First-principles data

trigonal Sn₃S₄Te₂ (P3m1, No. 156), ε_biax = +2% in the (0001) plane | HSE06+D3(BJ) | theoretical energy band gap: 0.00 eV
Ag6SnSO8 (I41/amd), -1% biaxial strain in the (110) plane | DFT-HSE06 | theoretical energy band gap: 0.51 eV
rhombohedral CdMgC₂N₄ (R3̄m, No. 166), in the unit cell of MgZnC₂N₄ | GW (G₀W₀@r²SCAN) | theoretical energy band gap: 5.11 eV
monoclinic VMgPO₆ (Cm, No. 8) | DFT-PBEsol | theoretical energy band gap: 2.12 eV
KMgBiCl6 (P312), at 3 GPa | TASK | theoretical energy band gap: 5.33 eV
orthorhombic Ir-Ni compound Ir₅Ni (Cmmm, No. 65), in the unit cell of Co₅Ni | DFT-HSE06 | theoretical energy band gap: 0.00 eV
tetragonal hafnium germanide Hf₂Ge (I4/mcm, No. 140), ε_biax = +1.6% in the (110) plane | DFT-HSE06 | theoretical energy band gap: 0.00 eV [experimental value: unstrained Hf2Ge (I4/mcm): band gap 0 eV (metallic, no gap)]
orthorhombic scandium bismuth selenide Sc₄BiSe₃ (Pmmm, No. 47), +1.2% strain applied along the [010] axis | DFT-r2SCAN | theoretical energy band gap: 0.00 eV